| formula | space group | case | method | V/N [Å^3/atom] | measured |
|---|---|---|---|---|---|
| rock-salt CsCl | - | +2% uniaxial strain along [110] | RPBE | 49.2 | unstrained CsCl (Fm-3m): volume 43.24 Å³/atom (diffraction) |
| cubic BaTiO3 | Pm-3m | - | PW91 | 13.0 | volume 13.14 Å³/atom (298 K, diffraction) |
| ZrAl3-type Pd3Tl | I4/mmm | - | GGA-PBEsol | 16.1 | - |
| CrMoN3F3 | Cm | - | GGA-PBEsol | 14.2 | - |
| Sr₂CuWO₆ (strontium copper tungsten oxide) | Fm3̄m | - | GGA-PBE | 12.8 | Sr2CuWO6 (I4/m): volume 12.40 Å³/atom (diffraction) |
| intermetallic Ni₄Hg₃Sn₃ | P2/m | +1.5% biaxial strain in the (001) plane | PET-OMat-S (machine-learned potential) | 18.6 | - |
| intermetallic Be₄CuAl | F4̄3m | - | CHGNet 0.3.0 (machine-learned potential) | 9.7 | - |
| GeSi2O6 | C222 | +2% biaxial strain in the (100) plane | GGA-PBEsol | 15.0 | - |
| TaAlN (tantalum aluminum nitride) | P4/nmm | - | PET-OMat-S (machine-learned potential) | 13.4 | - |
| Ba2ZrPbO6 | P4/mmm | - | SevenNet-0 (machine-learned potential) | 15.9 | - |
| cubic Ag2O | Pn-3m | - | rVV10 | 18.7 | volume 17.50 Å³/atom (diffraction) |
| WReS₄ (tungsten rhenium sulfide) | P6̄m2 | - | rev-vdW-DF2 | 17.8 | - |
| In₂ZnSiO₆ | P4/mmm | - | SevenNet-0 (machine-learned potential) | 10.6 | - |
| Li₂TaNbO₆ (lithium tantalum niobium oxide) | P4/m | at 8 GPa | GGA-PBEsol | 10.8 | - |
| Zn5Se4Te | I-4m2 | -1% biaxial strain in the (100) plane | PBE+D3(BJ) | 23.7 | - |
| CsLiCrO₄ (cesium lithium chromium oxide) | F4̄3m | - | r²SCAN | 19.1 | - |